Computed values

When VSnTe<sub>4</sub> [P-6m2, #187] is calculated with DFT-HSE06, the calculated band-gap energy is 0.00 eV.
We ran DFT-HSE06 on Cd<sub>2</sub>Ca<sub>3</sub>As<sub>4</sub> [C2/m, #12] and found that its calculated band-gap energy is 0.00 eV.
In the lab, unstrained CdSe (sphalerite, F-43m) shows a band gap of 1.7 eV (300 K, direct). We ran WC+SOC on cubic cadmium(II) selenide [F-43m, #216] (uniaxially strained by +1.5% along [110]) and found that its calculated band-gap energy is 0.23 eV.
We ran DFT-HSE06 on InAg<sub>5</sub> [R32, #155] and found that its calculated band-gap energy is 0.00 eV.
When Al<sub>2</sub>Si [P4/nmm, #129] is calculated with HSE12s, the calculated band-gap energy is 0.00 eV.
We ran DFT-HSE06 on MoWGeSi<sub>3</sub> [Amm2, #38] and found that its calculated band-gap energy is 0.00 eV.
When GaTlLi<sub>2</sub>S<sub>4</sub> [I-4, #82] (using the Li<sub>2</sub>TlGaSe<sub>4</sub> cell parameters) is calculated with HISS, the calculated band-gap energy is 2.86 eV.
We ran LC-ωPBE on In2Al5As4Sb3 [R3m] and found that its calculated band-gap energy is 4.75 eV.
When Tl2Ga2S3Te [P3m1] (at 0.5 GPa) is calculated with HSE06+D3(BJ), the calculated band-gap energy is 0.71 eV.
When Cd4SnGeO8 [C2/m] (+1.5% biaxial strain in the (010) plane, other dimensions held) is calculated with DFT-HSE06, the calculated band-gap energy is 1.75 eV.
We ran r2SCAN-L on Pd3Bi [Pmmn] and found that its calculated band-gap energy is 0.00 eV.
When CoAuNa<sub>2</sub>O<sub>4</sub> [Cm, #8] (+1.5% equibiaxial strain in (100), other strain components zero) is calculated with DFT-HSE06, the calculated band-gap energy is 3.70 eV.
Measurements on GaN (F-43m) find a band gap of 3.23 eV (β, 300 K, direct). When zinc-blende gallium mononitride is calculated with evGW0@r2SCAN, the calculated band-gap energy is 3.20 eV.
When CdPb<sub>4</sub>STe<sub>4</sub> [R3m, #160] is calculated with HSE03, the calculated band-gap energy is 0.75 eV.
We ran DFT-HSE06 on IrCsTe<sub>2</sub> [R-3m, #166] and found that its calculated band-gap energy is 1.59 eV.
When LuNaPo<sub>2</sub> [R-3m, #166] (uniaxially strained by +2.4% along [11-20]) is calculated with DD-PBE0, the calculated band-gap energy is 1.67 eV.
We ran vdW-DF-C09 on zinc gallium oxide spinel and found that its calculated band-gap energy is 2.47 eV.
As measured, unstrained NiO (R-3m) has a band gap of 4.0 eV (powder, O K-edge x-ray emission and absorption). We ran DD-PBE0 on NiO [R-3m] (-1.5% uniaxial strain along [11-20]) and found that its calculated band-gap energy is 1.63 eV.
We ran DFT-r2SCAN on Co<sub>2</sub>LaSrN<sub>2</sub> [P-4m2, #115] and found that its calculated band-gap energy is 0.00 eV.
When Ag<sub>2</sub>Hf [P4/nmm, #129] (under 2.5 GPa) is calculated with DFT-HSE06, the calculated band-gap energy is 0.00 eV.
When SnGeO<sub>4</sub> [I-4m2, #119] (-1.6% (001) biaxial strain) is calculated with r2SCANh, the calculated band-gap energy is 2.98 eV.
We ran DFT-HSE06 on Co<sub>3</sub>V<sub>2</sub> [Immm, #71] (under 12 GPa) (remark: doubtful: it relaxed to a cell whose proportions differ from the given one's by over 8%) and found that its calculated band-gap energy is 0.00 eV.
When Th2SiGeSe2 [Immm] is calculated with TPSS, the calculated band-gap energy is 0.00 eV.
As measured, unstrained Cu2GeS3 (Cc) has a band gap of 1.59 eV (exciton photoluminescence). We ran DFT-HSE06 on monoclinic copper germanium sulphide (+1.5% equibiaxial strain in (001), other strain components zero) and found that its calculated band-gap energy is 1.27 eV.